Simulation summary

## NaInTe (Cmcm, no. 63)
HSE results
computed band gap: 0.5 eV

## Mn₃GaVSe₈ (R3m, no. 160), under biaxial strain of +1% in the (0001) plane
HSE results
remark: doubtful
computed band gap: 0.0 eV

## Ge₂Ga₂S₅ (P3̄m1, no. 164), -3.6% (0001) biaxial strain, out-of-plane dimension fixed
TASK results
computed band gap: 0.0 eV

## V2AgO6 (P-1), at 2 GPa
HSE results
remark: doubtful: the run may have ended in a false, metastable or unconverged electronic or spin state
computed band gap: 0.0 eV

## 1T-PdSe2 (P-3m1), +2.4% uniaxial strain along [0001]
HSE results
computed band gap: 0.0 eV
expt.: unstrained PdSe2 (Pbca): band gap = 0.4 eV (powder, resistivity)

## In₄AlN₃P₂ (Cm, no. 8)
HISS results
remark: doubtful
computed band gap: 0.4 eV

## BaZn₂Si (R3m, no. 160)
HSE results
computed band gap: 0.0 eV

## CsCl-type TiRu, +6.75% [110]/[001] shear strain
LDA results
computed band gap: 0.0 eV
expt.: unstrained TiRu (B2, Pm-3m): band gap = 0 eV (a metal, no gap)

## Ti3IrCu2Al3 (P-62m), at 12 GPa
r²SCAN-L results
computed band gap: 0.0 eV

## CTe₂ (carbon ditelluride) (P4₂/mnm, no. 136), external pressure of 1.5 GPa
r²SCAN+D3(BJ)-ATM results
computed band gap: 0.3 eV

## C₆H₄S₄ (P2₁/c, no. 14), external pressure of 3 GPa
HSE06+D3(BJ) results
computed band gap: 1.9 eV

## Co₂Fe₃Sn₃ (Pmmm, no. 47)
mBEEF results
computed band gap: 0.0 eV